Calculated properties

crystal & space group & case & expt. & method & theoretical electronic band gap [eV] \\
\hline
Co7AsP3 & I4/mmm & - & - & DFT (r2SCAN) & 0.00 \\
antiperovskite Mg3AsN & - & - & - & hybrid DFT (HSE06) & 2.31 \\
Co2O3 & C2/m & no spin & Co2O3 (phase not stated): band gap = 1.8 eV (approximate value) & r2SCAN+U+rVV10 & 0.92 \\
Ba3ZnO4 & P4/mmm & - & - & DFT (r2SCAN) & 2.37 \\
Sc2InB3 & P-3m1 & - & - & DFT (r2SCAN) & 0.00 \\
K8Sn4(AsO3)(AsO4)7 & P3 & no spin & - & DFT (r2SCAN) & 3.15 \\
Ni2RuRe3O12 & Cmmm & - & - & DFT (r2SCAN) & 0.00 \\
BaHfSi3O9 & P-6c2 & - & - & hybrid DFT (HSE06) & 6.48 \\
Zn7HfTaO4N5 & Cc & - & - & hybrid DFT (HSE06) & 2.73 \\
CaMg9Si10As20 & P21 & - & - & DFT (r2SCAN) & 1.78 \\
La4Ti3O12 & R-3 & - & band gap = 3.95 eV (powder, diffuse reflectance onset) & hybrid DFT (HSE06) & 4.57 \\
LiCaYMgS4 & P2/m & - & - & DD-RSH-CAM with spin-orbit coupling & 3.74 \\
Mg2Ti3O8 & P63mc & - & - & hybrid DFT (HSE06) & 4.39 \\
3R-CuAlO2 & - & - & - & DD-RSH-CAM with spin-orbit coupling & 4.33 \\
B29C14N29 & Cm & - & - & hybrid DFT (HSE06) & 1.22 \\
calcite-type InBO3 & R-3c & - & band gap = 5.3 eV (calcite type, powder) & hybrid DFT (HSE06) & 4.71 \\